Q: What does hybrid DFT (HSE06) give for vacancy-ordered double perovskite cesium hexabromoplatinate(IV)?
A: The calculated minimum vertical band gap is 2.409 eV.
In the lab, it shows an optical gap of 1.88 eV (powder).

Q: What does hybrid DFT (HSE06) give for AlMoTi2C2 (P3m1)?
A: The density of states N(E) averaged over approximately EF ± 0.4 eV is 0.282 states/eV per atom.